Compound & Space group & Case & Theory & Remark & Result & measured \\
\hline
orthorhombic yttrium orthochromite & - & - & DFT-PBE & - & elastic shear modulus 94 GPa; elastic modulus 241 GPa & - \\
KSrTiOsO6 & F-43m & - & r2SCAN+U & - & theoretical energy band gap 0.00 eV & - \\
Mg4Os2Be & I4/mmm & - & r2SCAN+rVV10 & the magnetic order is undecided & net magnetic moment μ 0.14 μB per atom & - \\
Cs12Cr5O16F7 & #146 & - & DFT-HSE06 & - & theoretical Eg^dir 4.41 eV; density ρ 3.80 g/cc & - \\
ordered LiSr0.5Ca0.5Bi & #164 & - & DFT-r2SCAN & - & cell volume per atom 27.7 A^3/atom & - \\
BaSn2Sb2 & #166 & - & DFT-r2SCAN & - & cell volume per atom 34.8 A^3/atom & - \\
LuY2P3 & #164 & - & DFT-r2SCAN & - & density ρ 5.53 g/cc; formation energy ΔEcp relative to the most competing phases 3 meV per atom; atomisation energy per atom 5.63 eV per atom; electronic density of states at the Fermi level N(EF) 0.08 per eV per atom & - \\
thallium tetrathiophosphate (Tl3PS4) & #63 & without spin polarization & r2SCAN+rVV10 & - & E_form -0.49 eV per atom & - \\
Tl2CuFeF6 & #139 & - & r2SCAN+U & - & theoretical Eg^dir 0.65 eV & - \\
Ag3Co2F7 & P1 & start: HSE06 & spin-polarised G₀W₀@HSE06 (with PBEsol+U's spin-orbit coupling added) & - & HSE06+G0W0 band gap with spin-orbit coupling 3.83 eV; conduction band edge spin splitting (HSE06+G0W0 with SOC) 0.00 eV; onset of unoccupied d states measured from EC (G0W0+SOC, HSE06 starting point) 3.03 eV & - \\
KCr2RuO6 & C2221 & - & DFT-r2SCAN & the magnetic order is undecided & net magnetic moment μ 0.30 μB per atom & - \\
Cs2PaF7 & Pmmn & - & r2SCAN+rVV10 & - & density ρ 4.79 g/cc; atomisation energy per atom 5.22 eV per atom & - \\
KZnMoF6 & #129 & - & DFT-r2SCAN & - & net magnetic moment μ 0.00 μB per atom & - \\
NaMgCd3P3 & #11 & - & DFT-r2SCAN & - & density ρ 4.42 g/cc; formation energy ΔEcp relative to the most competing phases 0 meV per atom; atomisation energy per atom 2.43 eV per atom & - \\
YCu3Te3 & R-3 & - & r2SCAN+rVV10 & - & cell volume per atom 23.4 A^3/atom & - \\
manganese(II) metavanadate (MnV2O6) & #139 & - & r2SCAN+U & - & net magnetic moment μ 0.00 μB per atom & - \\
Li2CaRh4Ge2 & #139 & - & DFT-r2SCAN & - & density ρ 7.29 g/cc; atomisation energy per atom 4.34 eV per atom; electronic density of states at the Fermi level N(EF) 0.44 per eV per atom & - \\
aluminum fluoride oxide (AlOF) & #147 & without spin polarization & r2SCAN+rVV10 & - & theoretical energy band gap 7.39 eV & - \\
LiMnFeO3 & C2221 & - & DFT-HSE06 & - & theoretical Eg^dir 2.92 eV & - \\
SrFeO(BO3) & #174 & - & DFT-r2SCAN & - & cell volume per atom 12.0 A^3/atom & - \\
sodium metatantalate (NaTaO3) & #63 & - & DFT-HSE06 & - & cell volume per atom 11.9 A^3/atom & NaTaO3 (Pnma): volume = 11.74 Å³/atom (diffraction) \\
LiPt2Al & #139 & - & DFT-r2SCAN & - & bulk modulus B 172 GPa & - \\
BiI3-type vanadium tribromide & - & - & r2SCAN+rVV10 & - & net magnetic moment μ 0.00 μB per atom & - \\
Ac2MgAg & #225 & - & DFT-r2SCAN & - & E_form -0.13 eV per atom & - \\
Au3P3H4 & C2/c & - & DFT-r2SCAN & - & density ρ 5.12 g/cc; atomisation energy per atom 3.04 eV per atom & - \\
Fe4Co3Al & #229 & - & DFT-r2SCAN & - & cell volume per atom 11.8 A^3/atom & - \\
SiP2O7 & P63/m & - & DFT-r2SCAN & - & density ρ 2.89 g/cc; formation energy ΔEcp relative to the most competing phases 6 meV per atom; atomisation energy per atom 5.63 eV per atom & SiP2O7 (AIII, monoclinic, P21/c): density = 3.046 g/cm³ (single crystal, X-ray density, X-ray diffraction) \\
Tl2PtF6 & #164 & - & r2SCAN+rVV10 & - & E_form -1.87 eV per atom & - \\
MnW2Cl8 & P2/m & - & r2SCAN+U+rVV10 & - & E_form -1.20 eV per atom & - \\
Pb2MnSiO6 & #4 & - & r2SCAN+U & - & maximum local moment m_max 2.55 μ_B; saturation magnetization 0.00 T; energy of the lowest non-ferromagnetic order relative to the ferromagnetic state -72 meV per magnetic atom & - \\
tetragonal lutetium oxide hydroxide & - & - & DFT-HSE06 & - & cell volume per atom 10.0 A^3/atom & - \\
Mg5Ni3Sb & #5 & - & DFT-r2SCAN & - & cell volume per atom 16.9 A^3/atom & - \\